Simulation summary

V2Rh2C (space group R-3m) by r²SCAN → B$_0$ 249 GPa
potassium magnesium chloride (space group P4/mbm, #127) by GW (G0W0@r²SCAN) → calculated direct band gap 8.37 eV, spectral weight of the quasiparticle peak at the VBM 0.82, quasiparticle residue at the bottom of the conduction band 0.86
SnTl$_2$Te$_5$ (space group I4/mcm, #140) by r²SCAN+rVV10 → DOS at the Fermi level (SOC included) 0.03 per eV per atom
Co$_5$Cu$_3$Sr$_7$BaO$_{24}$ (space group Cm, #8) by r²SCAN+U → ⟨V$_{Bader}$⟩(Ba) 19.5 Å³, ⟨V$_{Bader}$⟩(Sr) 15.0 Å³, ⟨V$_{Bader}$⟩(Cu) 7.1 Å³, ⟨V$_{Bader}$⟩(Co) 6.8 Å³, ⟨V$_{Bader}$⟩(O) 11.5 Å³
Zn$_2$Au$_2$Sc$_3$ (space group Cmmm, #65) by r²SCAN → interband contribution to ε$_2$ at 0.5 eV 76, interband contribution to ε$_2$ at 0.75 eV 51, interband contribution to ε$_2$ at 1 eV 32, interband contribution to ε$_2$ at 1.25 eV 20, interband contribution to ε$_2$ at 1.5 eV 14, interband contribution to ε$_2$ at 2 eV 7.6
YSr$_2$GeSe$_5$ (space group Cmc2$_1$, #36) by r²SCAN+rVV10 → mean net atomic charge of Sr from Bader analysis 1.54 e, mean net atomic charge of Y from Bader analysis 1.96 e, mean net atomic charge of Ge from Bader analysis 0.79 e, mean net atomic charge of Se from Bader analysis -1.16 e
NbSb3(PO4)6 (space group R3) by r²SCAN → calculated direct band gap 1.87 eV, calculated band gap with SOC 1.80 eV
Pt$_9$Sc$_2$Ge (space group P4/mmm, #123) by r²SCAN → product of resistivity and electron mean free path along the least favourable axis 19.1 ×10⁻¹⁶ Ω m²
AlC$_3$NH$_8$Cl$_2$ (space group P$\bar{1}$, #2) by r²SCAN+rVV10 shifted to the HSE06 gap → n at 589 nm along the indicatrix axis 46° from the crystallographic c axis 1.59, n(589 nm) at 27° from the b axis 1.62, refractive index at 589 nm for light polarized at 23° to a 1.65
MoRaF$_5$ (space group P2$_1$2$_1$2$_1$, #19) by r²SCAN+U → ⟨V$_{Bader}$⟩(Ra) 27.1 Å³, ⟨V$_{Bader}$⟩(Mo) 12.5 Å³, ⟨V$_{Bader}$⟩(F) 14.2 Å³
ZnBa$_2$TeO$_6$ (space group R$\bar{3}$m, #166) by r²SCAN + SOC → electronic band gap at the r2SCAN+SOC level 2.78 eV; vs experiment: band gap = 3.52 eV (12-layer polytype, powder, UV-visible absorption)
Hg$_5$TlBr$_{11}$ (space group C2/m, #12) by r²SCAN+rVV10 → enthalpy of formation -0.59 eV per atom